First-principles data

PBE0@PBE run on BiSbSeTe2 in No. 160 finished: calculated minimum direct band gap = 0.353 eV
DFT (PBEsol) run on wurtzite gallium arsenide in No. 186, (11-20) surface plane, 8.0 Å thick layer finished: calculated minimum direct band gap = 1.548 eV [experiment: bulk GaAs (cubic, F-43m): band gap 1.42 eV (direct)]
HSE06 hybrid DFT run on GeSb2SeTe3 in R3m finished: calculated minimum direct band gap = 0.503 eV
HSE06 hybrid DFT run on gallium phosphide, slab model of the (110) surface, ≈8 Å thick, P → Sb substitution at the outermost P sites finished: calculated minimum direct band gap = 1.058 eV
PBE0@PBE run on GaInO3 in No. 148, (0001) surface plane, 18.8 Å thick layer finished: calculated minimum direct band gap = 4.005 eV [experiment: bulk GaInO3 (β-Ga2O3 type, C2/m): band gap 3.3 eV (approximate)]
HSE06 hybrid DFT run on ZnTe in F-43m, (110) surface, 17.2 Å film finished: calculated minimum direct band gap = 2.549 eV [experiment: bulk ZnTe (F-43m): band gap 2.26 eV]
revPBE run on MoSSe in No. 164, ultrathin sheet, 3 layers thick finished: calculated minimum direct band gap = 1.632 eV
DFT-LDA run on AsPS3 in No. 14 finished: calculated minimum direct band gap = 1.875 eV
DFT-LDA run on germanium phosphide in No. 12, ultrathin sheet, 2 layers thick finished: calculated minimum direct band gap = 0.975 eV [experiment: bulk GeP (C2/m): band gap 0.9 eV]
revPBE run on Ge3Si2C in No. 44, (100) surface plane, 9.1 Å thick layer (remark: doubtful: the gap is so narrow that the bands may be crossed or inverted) finished: calculated minimum direct band gap = 0.145 eV
DFT (PBE) run on CsRbO2 in No. 44, (100) surface plane, 6.3 Å thick layer finished: calculated minimum direct band gap = 0.617 eV
r2SCAN meta-GGA run on Pb6SeTe5 in P-3m1, (10-10) surface, 3.9 Å film finished: calculated minimum direct band gap = 0.698 eV
optB88-vdW run on LiBiSeTe in No. 31, (100) surface plane, 6.7 Å thick layer finished: calculated minimum direct band gap = 0.746 eV
PBE+D3 run on β-silicon nitride, (0001) surface plane, 4.4 Å thick layer finished: calculated minimum direct band gap = 1.297 eV [experiment: bulk Si3N4 (cubic spinel, Fd-3m): band gap 4.8 eV (powder, soft X-ray absorption and emission spectroscopy)]
DFT-LDA run on InGa2As2Sb in No. 156, (11-20) surface plane, 4.3 Å thick layer finished: calculated minimum direct band gap = 1.502 eV
WC run on Al2PAs in No. 31, (100) surface plane, 7.9 Å thick layer finished: calculated minimum direct band gap = 1.224 eV